Calculated properties

Ga₇As₅Sb₂ [I4̄m2, #119] by vdW-DF3-opt1 (remark: doubtful: it includes the strain energy of another functional's geometry) -> energy of formation -0.23 eV per atom
ZnIn₂S₂Se₂ [P1, #1] by PBEsol+D3 -> energy of formation -0.71 eV per atom
TaPt3 [Pm-3m] by PBEsol -> volume 15.4 Å³ per atom [lab value: TaPt3 (Pmmn): volume = 15.39 Å³/atom (diffraction)]
CdZn₆Te₇ [R3m, #160] by r²SCAN -> shear modulus (Hill average) 22.82 GPa, Young's modulus (Hill average) 59.07 GPa, elastic constant C11 82.68 GPa, elastic constant C12 32.00 GPa, elastic constant C13 27.61 GPa
FeCoAl₂ [Fm3̄m, #225], under 10 GPa pressure by BEEF-vdW (remark: without LO-TO splitting) -> top optical phonon 389 cm⁻¹
CdB₂GeO₆ [R3̄, #148] by HLE16 (remark: doubtful) -> hole mass (harmonic mean over directions) 2.419 m_e
CaYSe₂ [P4/mmm, #123] by LDA -> volume 23.1 Å³ per atom
ordered Rb₀.₅K₂.₅P [P3m1, #156], biaxially strained by +0.75% in the (0001) plane by HSE06 -> volume 36.6 Å³ per atom
NbPd2Cu [P4/mmm] by MGGAC (remark: doubtful: a missing or small moment may come from starting with too little spin, or none) -> largest spin moment on one atom 0.004 μB
TiAu4 [I4/m] by optB88-vdW (remark: doubtful: it includes the strain energy of another functional's geometry) -> energy of formation -0.28 eV per atom
tetragonal zircon bismuth orthovanadate [I4₁/amd, #141], biaxially strained by +2.25% in the (001) plane by PBEsol -> energy relative to the unstrained cell 7.637 meV/atom, mean in-plane stress, positive in tension 3.583 GPa
Mg₂Al₂S₃Te₂ [P3̄m1, #164] by rev-vdW-DF2 -> calculated smallest direct gap 2.642 eV
LaPdZnSi₂ [I4̄m2, #119] by PET-OMAD-S (machine-learned potential) -> volume 17.7 Å³ per atom
CaPd2PSi [I4mm] by PBEsol -> resistivity at 300 K 24.7 μΩ cm
ScHOSe [P21/m] by r²SCAN -> energy of formation -2.01 eV per atom
YbWO₄ [Cmmm, #65] by r²SCAN -> energy of formation -2.70 eV per atom
Ga₄BP₅ [R3m, #160] by HSE06 -> energy of formation -0.35 eV per atom
RuCoAl [Cmcm, #63] by LDA -> density of states within about 0.2 eV of the Fermi level 1.149 states/eV per atom, spin polarisation near the Fermi level -25.64 %, largest spin moment on one atom 1.448 μB
ordered In₀.₈Al₀.₂N [R3m, #160], ε = -4.5% along [11̄00], all other strain components zero by HISS -> calculated band gap 1.77 eV
ordered YP₀.₇₅Sb₀.₂₅ [Cmmm, #65] by HSE06 -> lowest optical phonon at the zone centre (negative if imaginary) 95.63 cm⁻¹
C16 Zr₂Ni [I4/mcm, #140] by HSE06 -> lowest optical phonon at the zone centre (negative if imaginary) 123.0 cm⁻¹
iridium monoboride (IrB) [P6₃/mmc, #194] by optB88-vdW -> density of states within about 0.2 eV of the Fermi level 0.147 states/eV per atom
KCd₂InSe₄ [I4̄2m, #121] by r²SCAN -> density 4.679 g/cm³, mean distance to the nearest neighbour 2.678 Å, lattice constant a 6.900 Å, lattice constant c 10.36 Å, mean distance from the Cd site to its 2 nearest neighbours 2.702 Å
CuAu-ordered CuInS2 [P-4m2] by HSE06 -> lowest optical phonon at the zone centre (negative if imaginary) 68.61 cm⁻¹